Simulation summary

Sr2NiF7 (space group P21/c) by r²SCAN+U -> number of 3d electrons per nickel atom in filled states 7.9, occupied Ni 3d band center relative to the valence band maximum -3.19 eV, number of 2p electrons per fluorine atom in filled states 5.7, occupied F 2p band center relative to the valence band maximum -2.35 eV
Ta₂SiTe₄ (space group P2₁/c) by r²SCAN+rVV10 -> average QTAIM atomic volume of Ta 14.9 Å^3, average QTAIM atomic volume of Si 15.9 Å^3, average QTAIM atomic volume of Te 33.6 Å^3
MgIn₂(BO₃)₂ (space group P-1) by r²SCAN -> ratio of bulk modulus to shear modulus 2.34, speed of longitudinal sound waves 5.58 km/s, shear wave velocity 2.91 km/s, mean sound velocity v_m 3.26 km/s, Debye temperature T_D 425 K, minimum lattice thermal conductivity 1.2 W/(m K)
YCr₂Fe₁₀ (space group Immm) by r²SCAN -> logarithmic volume derivative of the magnetic moment 0.95, bulk modulus of elasticity 131 GPa
MgNbTeO₆ (space group P-31c) by r²SCAN -> plasma frequency ω_p 0.41 eV, rms band velocity at the Fermi level 1.15 ×10⁵ m/s, bulk resistivity × electron mean free path 402 ×10⁻¹⁶ Ω m², minimum plasma energy ħω_p 0.15 eV, plasma frequency along the direction where it is highest 0.49 eV, best-axis ρλ 284 ×10⁻¹⁶ Ω m²
Sr₄Y₃F₁₇ (space group P1) by r²SCAN -> density-of-states mass of conduction electrons 1.0 m_e, N_c at room temperature 2.6e+19 cm⁻³, ΔE to next CB 0.61 eV, m*_DOS,h 29 m_e, effective density of states in the valence band at room temperature 3.8e+21 cm⁻³, splitting of the top two valence bands 0.01 eV
BaGdCuTe₃ (space group Cmcm) by r²SCAN+rVV10 -> electron band mass 0.54 m_e
Zn₂MnSbO₆ (space group P1) by r²SCAN+U -> electron band mass 3.70 m_e
BaCo₃(P₂O₇)₂ (space group P2₁/c) by r²SCAN+U -> effective mass of holes in the b direction 10 m_e, effective hole mass 7° away from the [10−1] direction 11 m_e, effective hole mass 7° away from the [101] direction 16 m_e
Fe₂MnAl (space group Immm) by r²SCAN -> ħω_p (intraband, unscreened) 2.32 eV, minimum unscreened ħω_p over polarizations 1.43 eV, lowest-energy plasmon 17.73 eV, −ε′/ε″ (633 nm) 0.04, solar absorptance at zero transmittance 41 %, visible transmittance T_vis at a film thickness of 10 nm 19 %
pyrochlore gadolinium iridate by r²SCAN -> Gd atomic magnetic moment μ(Gd) 6.84 μ_B, Ir atomic magnetic moment μ(Ir) 0.50 μ_B; vs lab value: ordered moment = 0.3 μB (pyrochlore, powder, for Ir)
Sc₄Ge₂N (space group I4/mmm) by r²SCAN -> number of 3d electrons per scandium atom in filled states 1.7, Sc 3d-band center vs. E_F (occupied states) -2.68 eV, number of 4s electrons per germanium atom in filled states 1.5, Ge 4s-band center vs. E_F (occupied states) -8.81 eV, number of 4p electrons per germanium atom in filled states 3.5, Ge 4p-band center vs. E_F (occupied states) -2.49 eV
FeCo4Pt5 (space group Pmmm) by r²SCAN -> net magnetic moment μ 1.34 μB per atom
C₃H₁₂BiCl₃N₆S₃ (space group Cc) by r²SCAN+rVV10 -> density-of-states mass of conduction electrons 2.9 m_e, N_c at room temperature 1.2e+20 cm⁻³, ΔE to next CB 0.04 eV, hole effective mass 5.7 m_e, m*_DOS,h 8.0 m_e, effective density of states in the valence band at room temperature 5.7e+20 cm⁻³
Fe₆Ni₅Ir (space group Cmmm) by r²SCAN with spin–orbit coupling -> MAE per unit volume 1.90 MJ/m³, MAE 0.15 meV per magnetic atom, μ₀H_K 2.7 T, dimensionless magnetic hardness (κ) 0.86, theoretical maximum energy product 643 kJ/m³, spin-only saturation magnetization μ₀M_s 1.80 T
Ba₂La₂Si₄O₁₃ (space group P-1) by r²SCAN -> elastic stiffness C24 5.3 GPa, elastic stiffness C25 4.8 GPa, elastic stiffness C26 8.1 GPa, elastic stiffness C34 1.9 GPa, elastic stiffness C35 -1.6 GPa, elastic stiffness C36 1.5 GPa
K₂BaCd₂H₈ (space group R-3m) by r²SCAN shifted to the HSE06 gap -> photon energy at which the direct absorption coefficient reaches 1 μm⁻¹ 4.60 eV, computed absorption onset relative to the band gap 0.19 eV, photon energy at which the direct absorption coefficient reaches 10 μm⁻¹ 4.66 eV, optical absorption coefficient for vertical transitions at a wavelength of 589 nm 0.00 per μm, ideal solar cell efficiency for a 0.5 μm thick absorber with direct absorption only 0.0 %
C18H20N4O4 (space group P1) by r²SCAN+rVV10 -> average QTAIM atomic volume of C 9.4 Å^3, average QTAIM atomic volume of H 5.6 Å^3, average QTAIM atomic volume of O 17.0 Å^3, average QTAIM atomic volume of N 12.3 Å^3
Ba₆Sr₂Cu₇CoO₂₄ (space group Pmm2) by r²SCAN -> net magnetization 0.057 T, spin polarization P at the Fermi energy -51 %
CuIn₂GeO₆ (space group P1) by r²SCAN -> m_e* at 9° from a 8.5 m_e, m_e* (9° from [001]) 21 m_e
BaCuCo₂F₈ (space group P-1) by r²SCAN+U -> enthalpy of formation -2.60 eV atom⁻¹
CuC₁₀N₂H₈Br₄ (space group P-1) by r²SCAN+rVV10 -> electron band mass 20.00 m_e
V4GaAl (space group P4/mmm) by r²SCAN -> net magnetic moment μ 0.00 μB per atom
Pd₂IrSe₆ (space group C2/m) by r²SCAN+rVV10 -> elastic stiffness C44 50.6 GPa, elastic stiffness C55 38.1 GPa, elastic stiffness C66 20.6 GPa, elastic stiffness C15 19.8 GPa, elastic stiffness C25 7.2 GPa, elastic stiffness C35 25.2 GPa